First-principles data

As measured, unstrained BaZrO3 (Pm-3m) has a shear modulus of 103 GPa and a Young's modulus of 243 GPa. At the PET-OMat-S (machine-learned potential) level, BaZrO3 [R-3] (on the lattice of SrZrO3) shows a polycrystalline shear modulus in the Voigt-Reuss-Hill approximation of 48.29 GPa, a Hill-averaged Young's modulus of 129.5 GPa, a c11 of 228.9 GPa, a c12 of 123.5 GPa, a c13 of 77.25 GPa and a c33 of 213.2 GPa.
At the SevenNet-0 (machine-learned potential) level, Mn14FeSn [Amm2] shows a polycrystalline shear modulus in the Voigt-Reuss-Hill approximation of 49.81 GPa, a Hill-averaged Young's modulus of 140.1 GPa, a Poisson's ratio from the Hill-averaged bulk and shear moduli of 0.406, a polycrystalline longitudinal sound velocity of 6.061 km/s, a vt (polycrystal) of 2.411 km/s and a Debye temperature from elastic wave velocities of 361.0 K.
According to PET-OMAD-S (machine-learned potential), LaCu6As2 [P4/mmm] has a polycrystalline shear modulus in the Voigt-Reuss-Hill approximation of 32.64 GPa, a Hill-averaged Young's modulus of 88.47 GPa, a c11 of 177.7 GPa, a c12 of 41.85 GPa, a c13 of 91.42 GPa and a c33 of 115.0 GPa.
According to MACE-MPA-0 (machine-learned potential), Cs4RbKBi2 [P-6] has a polycrystalline shear modulus in the Voigt-Reuss-Hill approximation of 3.67 GPa, a Hill-averaged Young's modulus of 9.53 GPa, a largest normal-mode wavenumber at the simulation cell's Brillouin-zone center of 94.64 1/cm, a configurational energy (P-6m2 ordering taken as zero) of -1.268 meV atom⁻¹, a Poisson's ratio from the Hill-averaged bulk and shear moduli of 0.299 and a polycrystalline longitudinal sound velocity of 1.802 km/s.
According to GFN1-xTB (tight binding), TaW7 [P4/mmm] has a polycrystalline shear modulus in the Voigt-Reuss-Hill approximation of 155.0 GPa, a Hill-averaged Young's modulus of 401.0 GPa, a c11 of 565.0 GPa, a c12 of 153.6 GPa, a c13 of 250.1 GPa and a c33 of 469.9 GPa.
At the MACE-MPA-0 (machine-learned potential) level, MoWRu2Ni4Si10 [C2] shows a polycrystalline shear modulus in the Voigt-Reuss-Hill approximation of 46.83 GPa, a Hill-averaged Young's modulus of 128.5 GPa, a Poisson's ratio from the Hill-averaged bulk and shear moduli of 0.372, a polycrystalline longitudinal sound velocity of 6.002 km/s, a vt (polycrystal) of 2.708 km/s and a Debye temperature from elastic wave velocities of 373.6 K.
According to MACE-MPA-0 (machine-learned potential), HfCrCN [P3m1] (remark: not the ground state) has a polycrystalline shear modulus in the Voigt-Reuss-Hill approximation of 82.87 GPa, a Hill-averaged Young's modulus of 219.8 GPa, a c11 of 361.3 GPa, a c12 of 122.1 GPa, a c13 of 115.0 GPa and a c33 of 485.0 GPa.
At the PET-OMat-S (machine-learned potential) level, LaTlSeTe [P-6m2] (on the lattice of YTlSeTe) shows a polycrystalline shear modulus in the Voigt-Reuss-Hill approximation of 19.43 GPa, a Hill-averaged Young's modulus of 51.21 GPa, a c11 of 65.03 GPa, a c12 of 34.00 GPa, a c13 of 36.48 GPa and a c33 of 80.19 GPa.
Measurements on VN (NaCl type, Fm-3m) find a shear modulus of 142 GPa. Measurements on VN (cubic, Fm-3m) find a Young's modulus of 380 GPa (298 K). At the optB86b-vdW level, VN [I41md] shows a polycrystalline shear modulus in the Voigt-Reuss-Hill approximation of 283.0 GPa, a Hill-averaged Young's modulus of 668.2 GPa, a c11 of 802.1 GPa, a c12 of 141.6 GPa, a c13 of 145.8 GPa and a c33 of 676.4 GPa.
At the PET-OMat-S (machine-learned potential) level, FeNi7 [P-6m2] shows a polycrystalline shear modulus in the Voigt-Reuss-Hill approximation of 84.09 GPa, a Hill-averaged Young's modulus of 218.8 GPa, a c11 of 313.7 GPa, a c12 of 132.0 GPa, a c13 of 104.1 GPa and a c33 of 343.9 GPa.
At the MACE-MPA-0 (machine-learned potential) level, Nb11Ru [Immm] shows a polycrystalline shear modulus in the Voigt-Reuss-Hill approximation of 28.58 GPa, a Hill-averaged Young's modulus of 81.76 GPa, a Poisson's ratio from the Hill-averaged bulk and shear moduli of 0.430, a polycrystalline longitudinal sound velocity of 5.163 km/s, a vt (polycrystal) of 1.806 km/s and a Debye temperature from elastic wave velocities of 234.4 K.
According to SevenNet-0 (machine-learned potential), V2MoIr9 [P4/mmm] has a polycrystalline shear modulus in the Voigt-Reuss-Hill approximation of 91.90 GPa, a Hill-averaged Young's modulus of 250.7 GPa, a c11 of 382.3 GPa, a c12 of 270.0 GPa, a c13 of 269.9 GPa and a c33 of 382.0 GPa.
According to MACE-MPA-0 (machine-learned potential), Mn3Si [Fm-3m] has a polycrystalline shear modulus in the Voigt-Reuss-Hill approximation of 86.93 GPa, a Hill-averaged Young's modulus of 220.9 GPa, a c11 of 228.9 GPa, a c12 of 126.5 GPa, a c44 of 123.9 GPa and a Poisson's ratio from the Hill-averaged bulk and shear moduli of 0.271.
At the PET-OMAD-S (machine-learned potential) level, YZnIn [C2/m] shows a polycrystalline shear modulus in the Voigt-Reuss-Hill approximation of 43.59 GPa, a Hill-averaged Young's modulus of 107.9 GPa, a Poisson's ratio from the Hill-averaged bulk and shear moduli of 0.238, a polycrystalline longitudinal sound velocity of 4.299 km/s, a vt (polycrystal) of 2.521 km/s and a Debye temperature from elastic wave velocities of 298.2 K.
At the SevenNet-l3i5 (machine-learned potential) level, Sc3InO6 [R3] shows a polycrystalline shear modulus in the Voigt-Reuss-Hill approximation of 70.03 GPa, a Hill-averaged Young's modulus of 184.3 GPa, a c11 of 280.7 GPa, a c12 of 142.8 GPa, a c13 of 112.0 GPa and a c33 of 225.2 GPa.
At the DFT-r2SCAN level, SrSbO3 [C2/m] (remark: doubtful: two programs disagree under PBEsol) shows a polycrystalline shear modulus in the Voigt-Reuss-Hill approximation of 49.07 GPa, a Hill-averaged Young's modulus of 132.0 GPa, a Poisson's ratio from the Hill-averaged bulk and shear moduli of 0.345, a polycrystalline longitudinal sound velocity of 5.893 km/s, a vt (polycrystal) of 2.868 km/s and a Debye temperature from elastic wave velocities of 395.0 K.